Computed values

When Co2PtPdSi2 (P4mm) (+1.5% uniaxial strain along [110]) is calculated with HSE06 (remark: without LO-TO splitting), the top zone-centre optical mode is 445 cm⁻¹.
We ran PET-OMat-S (machine-learned potential) on MgCdSnS3 (P3m1) and found that its Voigt–Reuss–Hill shear modulus is 29.38 GPa, its Young's modulus (Voigt–Reuss–Hill average) is 76.42 GPa, its elastic modulus C11 is 101.0 GPa, its elastic modulus C12 is 42.67 GPa, its elastic modulus C13 is 45.35 GPa and its elastic modulus C33 is 107.2 GPa.
We ran PET-OMAD-S (machine-learned potential) on Nb2TaZr (Fm-3m, no. 225) and found that its ΔH_f is 0.1 eV/atom.
When CrNi5 (F-43m, no. 216) is calculated with rMS-RPBEl (remark: not the ground state), the electronic DOS in a window of about ±0.2 eV centered on the Fermi energy is 1.663 states/eV per atom, the near-E_F spin polarization is -6.95 % and the maximum local spin moment is 3.255 μ_B.
We ran SG4 on AsO6PbPt (P312, no. 149) and found that its V/N is 13 Å^3/atom.
We ran GAM on CaZn2WO6 (R3) (remark: doubtful: it includes the strain energy of another functional's geometry) and found that its ΔH_f is -1.7 eV/atom.
When MnCoNi3 (Cm) is calculated with PBEsol+DMFT, the largest screened d-shell local moment in the paramagnetic phase is 3.072 μ_B and the maximum short-time (τ = 0) d-shell moment is 3.354 μ_B.
When KScS2 (P-3m1) is calculated with HISS, the V/N is 23 Å^3/atom. Measurements on KScS2 (R-3m) find a volume of 22.76 Å³/atom (292 K, diffraction).
We ran HISS on As2BaN (C2/m, no. 12) (remark: doubtful) and found that its calculated bandgap energy is 0.5 eV.
We ran r²SCAN+rVV10 on IrCuZn4 (P4/mmm) and found that its V/N is 16 Å^3/atom.
We ran GW (G₀W₀@HSE06) on BaITe (Immm, no. 71) and found that its calculated bandgap energy is 2.8 eV.
When Ti3MoGa2 (P4/mmm) is calculated with HSE06, the electronic DOS in a window of about ±0.2 eV centered on the Fermi energy is 0.372 states/eV per atom.